First-principles data

When InAlSc<sub>4</sub>N<sub>6</sub> in No. 59 (SL with (m, n) = (2, 2)) is calculated with GGA-PBE, the density is 4.944 g/cm³, the mean distance to the nearest neighbour is 2.178 Å, the lattice constant a is 4.531 Å, the lattice constant b is 9.438 Å, the lattice constant c is 6.371 Å and the mean distance from In to its 6 nearest neighbours is 2.290 Å.

We ran HSE06@PBE on a 2D form of GaS and found that its theoretical band gap is 3.33 eV.

When ordered Zr<sub>0.5</sub>Ti<sub>0.5</sub>N in No. 123 (SL with (m, n) = (3, 3)) is calculated with GGA-PBE, the volume is 11.0 Å³/atom.

We ran GGA-PBEsol on anatase HfO2 in I41/amd and found that its shear modulus (Hill average) is 46.45 GPa, its Young's modulus (Hill average) is 128.9 GPa, its elastic constant C11 is 362.5 GPa, its elastic constant C12 is 105.4 GPa, its elastic constant C13 is 145.2 GPa and its elastic constant C33 is 226.1 GPa. As measured, HfO2 (P21/c) has a shear modulus of 109.2 GPa (powder, sonic resonance at room temperature). As measured, HfO2 (monoclinic, P21/c) has a Young's modulus of 240 GPa (298 K).

When ordered ZnSe<sub>0.5</sub>S<sub>0.5</sub> in No. 156 (SL with (m, n) = (4, 4)) is calculated with GLLB-SC, the electron effective mass is 0.16 m_e.

We ran GGA-PBEsol on rhombohedral LaAlO<sub>3</sub> and found that its formation energy is -3.42 eV/atom. In experiments on it, the formation enthalpy is -3588 kJ/mol for La2Al2O6 (298 K).

We ran rVV10 on a 2D form of Bi<sub>2</sub>Te<sub>2</sub>S (2L, θ = 180°, Te atop S) (remark: doubtful) and found that its ionization potential is 5.30 eV.

When ordered GaAl<sub>0.5</sub>In<sub>0.5</sub>NAs in No. 156 (SL with (m, n) = (3, 3)) is calculated with GGA-PBEsol, the density is 5.433 g/cm³, the mean distance to the nearest neighbour is 2.147 Å, the lattice constant a is 3.581 Å, the lattice constant c is 37.91 Å, the mean distance from Al to its nearest neighbour is 1.884 Å and the mean distance from In to its nearest neighbour is 2.165 Å.

When a 2D form of ZrAsBr (parallel bilayer, As-on-As stacking) is calculated with DFT-LDA (remark: doubtful), the ionization potential is 4.83 eV.

When Mo6AlIr in Pm-3 (1 + 1 superlattice) is calculated with r2SCAN meta-GGA, the density is 10.79 g/cm³, the mean distance to the nearest neighbour is 2.534 Å, the lattice constant a is 4.964 Å, the mean distance from Ir to its 12 nearest neighbours is 2.781 Å and the mean distance from Al to its 12 nearest neighbours is 2.769 Å.

We ran DFT-LDA on AlCuAg in No. 107 and found that its theoretical band gap is 0.00 eV.

When Pd<sub>3</sub>Au<sub>2</sub> in No. 71 is calculated with GGA-PBE, the density is 14.51 g/cm³, the mean distance to the nearest neighbour is 2.829 Å, the lattice constant a is 2.846 Å, the lattice constant b is 4.012 Å, the lattice constant c is 14.29 Å and the mean distance from Au to its 12 nearest neighbours is 2.850 Å.

When ordered Sn<sub>0.5</sub>Si<sub>0.5</sub>O<sub>2</sub> in No. 216 is calculated with rigid-ion Morse (force field), the Poisson's ratio (Hill average) is 0.389, the longitudinal speed of sound in a polycrystal is 7.048 km/s, the transverse speed of sound in a polycrystal is 3.004 km/s and the elastic Debye temperature is 357.9 K.

When CdMnPI in No. 156 is calculated with GGA-PBE, the formation energy is -0.06 eV/atom.

We ran GGA-PBEsol on Cr<sub>2</sub>Ti<sub>2</sub>CN<sub>3</sub> in No. 35 (SL with (m, n) = (2, 2)) and found that its magnetic moment is 0.46 μB/atom.

We ran r2SCAN meta-GGA on SnMgSiGeN4 in Pm (2 + 2 superlattice) and found that its theoretical band gap is 1.27 eV.

When a 2D form of HfSTe (2L, θ = 180°, Te atop Hf) is calculated with LDA (VWN), the theoretical band gap is 0.00 eV.

When SnAlZr<sub>3</sub>Hf<sub>3</sub> in No. 146 (SL with (m, n) = (1, 1)) is calculated with r2SCAN meta-GGA, the density of states within about 0.4 eV of the Fermi level is 1.099 states/eV per atom.

When Ru<sub>3</sub>ScC in No. 221 is calculated with GGA-PBEsol (remark: doubtful: it includes the strain energy of another functional's geometry), the formation energy is -0.28 eV/atom.

When TaZrSi<sub>2</sub> in No. 31 is calculated with GGA-PBEsol, the volume is 16.2 Å³/atom.

When W<sub>6</sub>MoTa in No. 166 (SL with (m, n) = (1, 1)) is calculated with EAM (force field), the elastic constant C44 is 138.2 GPa, the Poisson's ratio (Hill average) is 0.290, the longitudinal speed of sound in a polycrystal is 5.157 km/s, the transverse speed of sound in a polycrystal is 2.807 km/s and the elastic Debye temperature is 369.5 K.

When wurtzite InAs in No. 186 is calculated with GGA-PBE, the volume is 29.6 Å³/atom. When InAs (F-43m) is measured, the volume is 27.79 Å³/atom (diffraction).

We ran revPBE+D3(BJ) on a 2D form of ordered In<sub>0.5</sub>Ga<sub>0.5</sub>S<sub>0.5</sub>Se<sub>0.5</sub> and found that its ionization potential is 5.76 eV.

We ran LDA (VWN) on PtNi<sub>3</sub>FeY in No. 187 and found that its density of states within about 0.4 eV of the Fermi level is 1.150 states/eV per atom, its spin polarisation near the Fermi level is -39.10 % and its largest spin moment on one atom is 2.490 μB.